Computed values

crystal  space group  system  method  volume [Å³ per atom]  expt.
Al₂PbZrO₆  R3  R3 chemical order, 54% hetero-pairs  SevenNet-l3i5 (machine-learned potential)  11.5  -
Hf3ZrSe3Te5  P3m1  at 2 GPa  r2SCAN+D3(BJ)  27.0  -
BeP₂  P2₁/c  under biaxial strain of -0.5% in the (010) plane  CHGNet 0.3.0 (machine-learned potential)  15.9  -
GaAl₄N₅  I4/m  uniaxial strain ε = -3% along [100]  DFT-PBEsol  8.4  -
Mg₄WTe₃O₁₆  C2  under biaxial strain of -2% in the (001) plane  DFT-r2SCAN  10.6  -
Nb₁₂WO₃₃  C2  under biaxial strain of -1% in the (100) plane  SevenNet-0 (machine-learned potential)  14.4  -
NbW7  P4/mmm  -  GFN1-xTB (tight binding)  16.7  -
BiSe₂  C2/m  under biaxial strain of -0.75% in the (001) plane  rev-vdW-DF2  27.5  -
NaHCl2  Pnnm  +3% uniaxial strain along [010]  vdW-DF-cx  21.1  -
RuNi₃Al₄  P4/mmm  -  DFT-r2SCAN  12.1  -
Cu₇Sn  Fm-3m  -  vdW-DF2  14.4  -
C₂H₆Hg₂O₆S₂  C2/c  6 GPa  rVV10  10.5  -
TiNbC  P3m1  P3m1 order with 25% unlike pairs  DFT-r2SCAN  13.6  -
SrCaO₂  R-3m  -  rigid-ion Morse (force field)  15.2  -
C10H9BrClNO2  P21  -  HSE06+D3  10.8  volume 10.69 Å³/atom (110 K, diffraction)
Sb₂Te₂Se  Immm  -  MACE-MPA-0 (machine-learned potential)  32.3  Sb2Te2Se (R-3m): volume 30.32 Å³/atom (302 K, diffraction)
MgYAu₂  P4/mmm  -  PET-OMAD-S (machine-learned potential)  19.9  -
Ir3CuZn4  Pmmm  -  SevenNet-0 (machine-learned potential)  13.9  -
Hf3Ti3CoSeS  P-6  -  SG4  15.9  -
Pt7Ni  Fm-3m  no spin  DFT-PBEsol  14.5  -
GeSi2  P-3m1  +1.2% biaxial strain in the (0001) plane  DFT-HSE06  21.3  -
RuCo₃Ni  R3m  -  DFT-PBEsol  11.1  -
ZnAsP  P3m1  -  DFT (LDA)  16.8  -
Ag₃NbS₂Se₂  Cmm2  -  DFT-PBEsol  27.0  -
TaNb3B4  Pm-3m  +1.6% uniaxial strain along [110]  r2SCAN+D3(BJ)  12.1  -
Pb₂SrCaS₄  P2/m  -  DFT-HSE06  26.1  -
Mg₂SnS₄  I-42m  under biaxial strain of +1.2% in the (100) plane  DFT-r2SCAN  25.6  -
In2Sc3BN6  Pm  -  MACE-MPA-0+D3(BJ) (machine-learned potential)  11.6  -
Ga4AlSb5  Cm  +1.6% biaxial strain in the (11-20) plane  DFT-PBEsol  29.4  -
Ti₂IrAl₃  Cmmm  -  DFT-r2SCAN  15.1  -
BaWAs₃  C2/m  -  DFT-PBEsol  28.0  -
MgCd2Hg2S5  C2/m  -  DFT-r2SCAN  20.2  -